Computed values

* zinc-blende SiGe in F-43m: WC calculated min. direct gap 1.208 eV
* ordered Ge1.5Si1.5C in P3m1, neutral C vacancy defect (next to 3 Ge and 1 Si), supercell size: 32 atoms, reference: pure elements: r2SCAN meta-GGA defect formation energy 0.11 eV
* fluorite-type TiH2, Mn at the Ti position, 1 in every 8 substituted: DFT-LDA average DOS within approximately ±0.4 eV of the Fermi level 0.431 states/eV per atom, spin polarisation in the vicinity of the Fermi level -17.55 %, net spin magnetisation per cell 2.46 μ_B, largest single-site spin moment (m_max) 2.539 μ_B
* ordered In0.8Al0.2As in R3m, (11-20) surface, t_film = 4.2 Å: DFT (PBEsol) calculated band-gap energy 1.56 eV
* TaMoS2Se2 in Cm: PBE+D3(BJ) average DOS within approximately ±0.2 eV of the Fermi level 0.492 states/eV per atom
* ZrGeSi in C2/c, (001) surface, 4.5 Å film: DFT (PBEsol) average distance from each atom to its closest neighbor 2.551 Å, film thickness (nucleus to nucleus) 2.362 Å, minimum interatomic distance 2.404 Å
* 3R-CuRhO2: DFT (PBEsol) lattice parameter a 3.071 Å, lattice parameter c 16.95 Å; vs measured: a = 3.075, c = 17.165 Å (diffraction)
* orthorhombic PtSi in Pnma, (001) surface, t_film = 9.0 Å: DFT (PBE) E_surf 1.44 J/m²
* Si2CGe in Pm: DFT (PBEsol) lattice parameter a 6.213 Å, b lattice parameter 3.404 Å, lattice parameter c 8.438 Å
* InScO3 in P3m1, (11-20) surface, t_film = 6.7 Å: MACE-MPA-0+D3(BJ) (machine-learned potential) E_surf 1.65 J/m²
* Nb6C5N in P-31m: AM05 atomic volume 11.0 Å³ per atom
* α-GeSe in Pnma, isolated sheet, 2 monolayers: DFT (PBEsol) E_vac − E_CBM 3.62 eV; vs measured: GeSe (Pnma): electron affinity 4.27 eV (ionisation energy less the band gap)
* D019 Ti3In in P63/mmc, (0001) surface, 7.1 Å film: r2SCAN meta-GGA (remark: doubtful: it includes the strain energy of another functional's geometry) E_surf 1.91 J/m²
* TlGaSe2 in I4/mcm, (100) surface, t_film = 15.6 Å: DFT (PBE) E_vac − E_VBM 5.39 eV
* ordered AlSe0.5S0.5 in P-6m2, P at the S position, 1 in every 8 substituted: HSE06 hybrid DFT (remark: doubtful) net spin magnetisation per cell 0.999 μ_B
* Ga3P2As in I-4m2: DFT (PBEsol) atomic volume 20.9 Å³ per atom
* A-site-ordered perovskite CaCu3Ti4O12: AM05+U largest single-site spin moment (m_max) 0.628 μ_B; vs measured: ordered moment 1 μB (perovskite-like, powder, for Cu, neutron diffraction)
* 2H-WSe2, with +2.4% equibiaxial strain applied parallel to (0001): PBE+D3(BJ) lattice parameter a 3.356 Å, lattice parameter c 12.69 Å; vs measured: unstrained WSe2 (P63/mmc): a = 3.3 Å
* ordered Ta0.5Nb0.5Ga3 in C2/m, (010) surface, t_film = 9.6 Å: DFT (PBE) E_surf 1.43 J/m²
* cubic ZrO2: DFT (PBEsol) lattice parameter a 5.064 Å, ρ 6.302 g/cm3, average distance from each atom to its closest neighbor 2.193 Å, mean nearest-neighbour (NN) distance of zirconium for a coordination number of 8 2.193 Å; vs measured: a = 5.101 Å (cubic, 298 K, in oxidized Zr(Cr0.4Fe0.6)2 powder, XRD Rietveld), density 5.9 g/cm³ (cubic, stabilised with CaO)
* CaCu5-type YCu5, neutral Cu vacancy defect (8-fold site), calculated in a cell of 36 atoms: DFT (PBEsol) average DOS within approximately ±0.4 eV of the Fermi level 0.518 states/eV per atom
* Mg4SnGeSi2N8 in P1, neutral Si vacancy defect (site 1 of 2), calculated in a cell of 32 atoms: DFT (PBEsol) net spin magnetisation per cell 2 μ_B, largest single-site spin moment (m_max) 0.547 μ_B
* Hf3S5Se in R3: PBE+D3(BJ) ΔHf -1.64 eV atom⁻¹
* SnSi4C5 in R3m, neutral C vacancy (site 5 of 5), 30-atom cell: DFT (PBE) mean radial displacement of the defect's first coordination shell (positive outward) -0.097 Å, largest displacement magnitude among host-lattice atoms 0.162 Å